Calculated properties

Calculations on potassium niobate (KNbO₃) (space group No. 221) ((001) biaxial strain, ε = +1.5%) with PET-OMAD-S (machine-learned potential) yield a volume of 13.0 Å^3/atom. Experiment gives unstrained KNbO3 (P4mm) a volume of 12.98 Å³/atom (diffraction).
Calculations on a two-dimensional (2D) nanosheet of TiSSe with PBEsol yield a work function Φ of 5.44 eV.
Calculations on 4H-silicon carbide (starting from P63mc structure 2) with LDA yield a volume of 10.1 Å^3/atom. In experiments on SiC (R3m), the volume is 10.35 Å³/atom (diffraction).
Calculations on CrTaS4 (space group P-6m2) (at 2 GPa) with LDA (VWN) yield a density of states within about 0.2 eV of the Fermi energy of 0.440 states/eV per atom.
With PBEsol, we obtain for Ta₃NbC₄ (space group No. 13) a volume of 11.0 Å^3/atom.
With revPBE, we obtain for hafnium monosilicide (HfSi) (space group No. 65) a density of states within about 0.2 eV of the Fermi energy of 0.479 states/eV per atom and an average Fermi velocity of 5.096 10⁵ m/s.
Calculations on gaspéite (nickel carbonate) ((0001) biaxial strain, ε = +1%) with PBE yield a largest on-site spin moment of 1.588 μ_B, a strain energy per atom of 1.383 meV per atom and a ⟨σ∥⟩ (tension positive) of 2.832 GPa. In the lab, NiCO3 (R-3c) shows an ordered moment of 1.9 μB (for Ni, at 4.5 K, by neutron diffraction, on a powder).
Calculations on chromium niobate (CrNbO₄) (space group No. 65) (uniaxial [010] strain of +2.25%, laterally clamped) with PBE yield a net magnetization of 0.50 Bohr magnetons per atom.